Computed values

We ran DFT (PBEsol) on MgSnH₃ [Cmcm] (under an applied pressure of 4 GPa) and found that its a-axis length is 3.777 Å, its b lattice parameter is 12.29 Å, its length of lattice vector c is 4.752 Å, its theoretical density is 4.398 g/cm³, its avg. NN distance rNN is 1.986 Å and its smallest first-neighbour distance of tin is 2.179 Å.
We ran PET-OMat-S (machine-learned potential) on Al3GaN4 [Pm-3m] (at 3 GPa) and found that its cell volume per atom is 8.7 Å³/atom.
When an ultrathin sheet of MoReS₂Se₂ (uniaxially strained in-plane by +4.5%, normal to a shortest lattice vector, remaining dimensions unchanged) is calculated with rSCAN, the mean density of states in a window of roughly ±0.2 eV centred on EF is 0.514 states/eV per atom.
We ran PW91 on TiSiC₂ [R3m] and found that its electron effective mass is 0.80 mₑ.
We ran DFT (PBEsol) on calcite-type GaBO₃ [R3̄c] (+2% isotropic strain within the (0001) plane) and found that its elastic strain energy is 10.01 meV/atom and its average in-plane stress (tensile positive) is 9.436 GPa.
When Mg₃ZnS₃Se [Pmm2] (-2% isotropic strain within the (001) plane) is calculated with DFT (PBEsol), the cell volume per atom is 22.2 Å³/atom.
We ran SevenNet-0 (machine-learned potential) on Nb₃MoCo₈ [P4̄m2] and found that its cell volume per atom is 12.7 Å³/atom.
When ThSi₂ [I4/mmm] is calculated with PET-OMat-S (machine-learned potential), the ΔE (vs. I41/amd phase) is 347.4 meV/atom.
We ran PET-OMat-S (machine-learned potential) on orthorhombic SrHfO₃ [Pnma] (+3.6% isotropic strain within the (001) plane) and found that its cell volume per atom is 14.5 Å³/atom.
We ran DFT (PBE) on Co2HgCd [Fm-3m] (remark: not the ground state) and found that its lowest ω_opt(Γ) (< 0 if imaginary) is 131.0 cm⁻¹.
When InBPSb [R3m] (at 3 GPa) is calculated with DFT (PBEsol), the a-axis length is 3.852 Å, the length of lattice vector c is 19.40 Å, the theoretical density is 5.562 g/cm³ and the avg. NN distance rNN is 2.168 Å.
We ran DFT (PBE) on Na₂LiF₃ [P3̄m1] (+2% isotropic strain within the (0001) plane) and found that its cell volume per atom is 11.7 Å³/atom.
When In₃GaTe₂Se₂ [P3m1] (+1% isotropic strain within the (0001) plane) is calculated with PBE+D3(BJ), the a-axis length is 4.150 Å, the length of lattice vector c is 16.61 Å, the theoretical density is 5.544 g/cm³, the avg. NN distance rNN is 2.699 Å, the smallest first-neighbour distance of gallium is 2.621 Å and the longest Ga bond length in the first coordination shell is 2.705 Å.
We ran PBE+U on Eu₆Pt₁₃Ga₄ [Im3̄m] and found that its enthalpy of formation is -0.82 eV atom⁻¹.
We ran rev-vdW-DF2 on ordered In₀.₂₅Ga₀.₇₅Se [P3m1] and found that its enthalpy of formation is -0.53 eV atom⁻¹.
When Cd2Zn6S6TeSe [Pm] (+2% biaxial strain in the (100) plane) is calculated with DFT (LDA), the harmonic average of the effective mass of holes over crystal directions is 0.264 mₑ.
We ran WC on Cr2WHfN4 [P3m1] (remark: doubtful) and found that its mean density of states in a window of roughly ±0.4 eV centred on EF is 0.524 states/eV per atom.
We ran DFT (PBEsol) on HfNb₂TiO₈ [Cmm2] (uniaxial strain ε = -3% along [001]) and found that its a-axis length is 6.806 Å, its b lattice parameter is 6.799 Å, its length of lattice vector c is 5.942 Å, its theoretical density is 6.525 g/cm³, its avg. NN distance rNN is 2.005 Å and its smallest first-neighbour distance of hafnium is 2.063 Å.
Measurements on PbS0.5Se0.5 (alloy, Fm-3m) find a band gap of 0.33 eV (300 K). We ran hybrid DFT (HSE06) on ordered PbS₀.₅Se₀.₅ [P4/nmm] and found that its theoretical band-gap energy is 0.73 eV.
We ran MACE-MPA-0 (machine-learned potential) on Al2ScTaO7 [Cmmm] and found that its enthalpy of formation is -2.88 eV atom⁻¹.
We ran DFT (LDA) on TiVO3 [R3c] (remark: not the ground state) and found that its theoretical band-gap energy is 0.00 eV.
We ran DFT (PBEsol) on LaPdCu₄ [R3m] and found that its mean density of states in a window of roughly ±0.2 eV centred on EF is 0.510 states/eV per atom.
When TiC [Fm3̄m] (lattice parameters set to VC values) is calculated with rSCAN, the mean density of states in a window of roughly ±0.2 eV centred on EF is 0.121 states/eV per atom.
When CoCu [P6₃/mmc] (+0.5% isotropic strain within the (0001) plane) is calculated with AM05, the net spin moment is 0.76 μB per atom.